Calculations on a tantalum dopant on a tungsten site (site 1 of 2) in tetragonal TiW4Ru5 (space group P4/mmm) (25% Ta doping) with DFT (PBEsol) yield a density of states N(E) averaged over approximately E_F ± 0.4 eV of 0.879 states/eV per atom.
Calculations on monoclinic HfVSe4 (space group C2/m) with HSE06 hybrid DFT yield a magnetic moment per atom of 0.20 μB/atom.
As measured, Ag3In (Pm-3m) has a = 4.144 Å (diffraction). With DFT (PBEsol), we obtain for α′-Ag3In a length of lattice vector a of 4.135 Å, a mass density of 10.30 g/cm3, an average nearest-neighbor distance ⟨d_NN⟩ of 2.924 Å and a shortest interatomic distance of 2.924 Å.
With MACE-MPA-0 (machine-learned potential), we obtain for orthorhombic Nb2RhGa (110) (space group Pmmm) (11.6-Å-thick slab) a surface energy γ of 1.78 J m-2.
With PET-OMat-S (machine-learned potential), we obtain for monoclinic ordered In0.75Ga0.25N (space group Cm) a ΔE_f of -0.06 eV/atom.
As measured, bulk SnO2 (P42/mnm) has a band gap of 3.6 eV (0 K). With HSE06@PBE, we obtain for rutile SnO2 (110) (6.8-Å-thick slab) a theoretical minimum vertical band gap of 2.673 eV.
Calculations on tetragonal ordered Hf0.5Ti0.5N (space group P4/mmm) with DFT (PBE) yield a length of lattice vector a of 3.127 Å and a c of 4.414 Å.
With DFT (PBE), we obtain for orthorhombic ordered Ge0.5Si0.5O2 (space group C2221) a volume of 15.2 Å³/atom.
With DFT (PBEsol), we obtain for trigonal SrCdSnH2 (11-20) (space group P3m1) (14.2-Å-thick slab) a surface energy γ of 0.60 J m-2.
With r2SCAN meta-GGA, we obtain for rhombohedral ordered CdS0.75Te0.25 (space group R-3m) (remark: doubtful) a density of states N(E) averaged over approximately E_F ± 0.4 eV of 0.115 states/eV per atom.
With DFT (PBEsol), we obtain for Al3V3N8 (space group Pm) a theoretical largest E_g near the Fermi energy of 0.758 eV and a theoretical HOMO-LUMO gap of 0.758 eV.
With PBE+D3, we obtain for a two-dimensional (2D) nanosheet of monoclinic ordered Sb2S0.5SeTe1.5 (space group Cm) (2 ML) a cleaving energy of 0.37 J m-2.
With PET-OMat-S (machine-learned potential), we obtain for a boron dopant on a carbon site in tetragonal LaC2 (space group I4/mmm) (site fraction 1/16) a substitution energy of 0.88 eV.
Calculations on an yttrium dopant on a hafnium site in rhombohedral HfTaC2 (space group R-3m) (site fraction 1/7) with DFT-LDA (remark: doubtful) yield a substitution energy of 1.41 eV.
Calculations on the (100) surface of MgSiO3 (space group C2/m) (5.2 Å film) with DFT (PBEsol) yield an average nearest-neighbor distance ⟨d_NN⟩ of 1.769 Å, a height difference between the highest and lowest nuclei in the film of 3.927 Å and a shortest interatomic distance of 1.634 Å.
With PW91, we obtain for monoclinic ordered BaZn0.5Cd0.5OSe (space group Pm) a conduction-band effective mass of 0.28 m_0.